DFT results

With LAK, we obtain for orthorhombic LaNi₂SiGe [Fmm2, no. 42] (remark: doubtful) a density of states within about 0.4 eV of the Fermi level of 0.685 states/eV per atom.
Calculations on MgZnSn2O6 [R3] with HSE06+D3(BJ) yield a calculated widest gap near the Fermi level of 3.763 eV and a calculated gap between filled and empty levels of 3.763 eV.
Calculations on an atomically thin sheet of rhombohedral PtTe [R3̄m, no. 166] (2-layer-thick film) with PBE yield a work function of 4.54 eV.
Calculations on monoclinic BaSrRh₄Ge₄ [C2/m, no. 12] with PBEsol yield a density of states within about 0.4 eV of the Fermi level of 0.352 states/eV per atom.
With PBEsol, we obtain for CoOs5 [R32] a density of 20.95 g/cm³, a mean distance to the nearest neighbour of 2.634 Å, a lattice constant a of 4.655 Å, a lattice constant c of 12.80 Å, a mean distance from Os to its 12 nearest neighbours of 2.663 Å and a mean distance from Co to its 12 nearest neighbours of 2.660 Å.
Calculations on a C dopant on a Ge site in monoclinic GeTe [Cm, no. 8] (doped at 1 in 16, biaxially strained by -1.5% in the (112̄0) plane) with PET-MAD-S 1.6 (machine-learned potential) yield a substitution energy of 4.06 eV.
Calculations on the orthorhombic ordered SnS₁.₅Se₀.₅(110) surface [Imm2, no. 44] (15.7 Å slab) with PBEsol yield an ionization potential of 5.87 eV.
Calculations on the hexagonal ScAgGe(101̄0) surface [P6̄2m, no. 189] (9.8 Å slab) with PBEsol yield a density of states within about 0.2 eV of the Fermi level of 0.609 states/eV per atom.
Calculations on an atomically thin sheet of monoclinic BiSbS₃ [P2₁/m, no. 11] (2-layer-thick film) with LDA yield an ionization potential of 6.04 eV.
With PET-OMAD-S (machine-learned potential), we obtain for the rhombohedral GaAl₄PAs₄(112̄0) surface [R3m, no. 160] (8.0 Å slab) a surface energy of 0.78 J/m2.
Calculations on the (010) surface of VW [Cmmm] (8.8 Å film) with PBEsol yield a calculated band gap of 0.00 eV.
With PBE+D3, we obtain for a sheet of InGaSSe [R3m] (1 layer) (remark: doubtful) an electron affinity of 4.56 eV.
With PBE, we obtain for the tetragonal PdNi₂(101) surface [I4/mmm, no. 139] (12.9 Å slab) a work function of 4.67 eV.
With PET-OMAD-S (machine-learned potential), we obtain for the (100) surface of Ag2CuIn [I-4m2] (4.0 Å film) a surface energy of 1.05 J/m2.
With PBE, we obtain for rhombohedral ordered PbS₀.₅Se₀.₅ [R3̄m, no. 166] a lattice constant a of 4.322 Å, a lattice constant c of 21.18 Å, a density of 7.642 g/cm³, a mean distance to the nearest neighbour of 3.037 Å and a shortest distance between two atoms of 3.018 Å.
Calculations on L10 AgSbTe₂ with PBEsol yield a volume of 27.1 Å³/atom. Experimentally, it has a volume of 27.91 Å³/atom (293 K, diffraction).
Calculations on the monoclinic ordered PbS₀.₈Te₀.₂(010) surface [C2/m, no. 12] (4.3 Å slab) with HSE06 yield an ionization potential of 5.21 eV.
Calculations on the orthorhombic Ta₂O₅(100) surface [Cmmm, no. 65] (9.7 Å slab) with HSE06@PBE yield a calculated smallest direct gap of 4.255 eV. In experiments on bulk Ta2O5 (Amm2), the band gap is 4.0 eV (powder, diffuse reflectance).
With r²SCAN+D3(BJ), we obtain for rhombohedral ordered InTe₀.₅Se₀.₅ [R3m, no. 160] a hole mass (harmonic mean over directions) of 0.129 m_e.
With PBEsol, we obtain for the (10-10) surface of ZrNiAl [P-62m] (5.9 Å film) a mean distance to the nearest neighbour of 2.513 Å, a distance between the film's outermost nuclei of 4.500 Å and a shortest distance between two atoms of 2.400 Å.
With optB86b-vdW, we obtain for a (110)-oriented film of CaAu₂Cd (roughly 7 Å in thickness, outermost Ca sites occupied by Mg) a calculated band gap of 0.00 eV.
Calculations on trigonal MoWCSi [P31m, no. 157] with SevenNet-0 (machine-learned potential) yield a volume of 12.9 Å³/atom.
With LDA, we obtain for a Zn dopant on a Ga site (next to 4 P) in trigonal Ga₃P₂Sb [P3m1, no. 156] (x_Zn = 8.33%) a density of states within about 0.4 eV of the Fermi level of 0.088 states/eV per atom.
Calculations on a neutral C vacancy (site 5 of 5) in SnSi4C5 [R3m] (30-atom cell, from the pure elements) with PW91 (remark: doubtful: it includes the strain energy of another functional's geometry) yield a formation energy of 0.13 eV.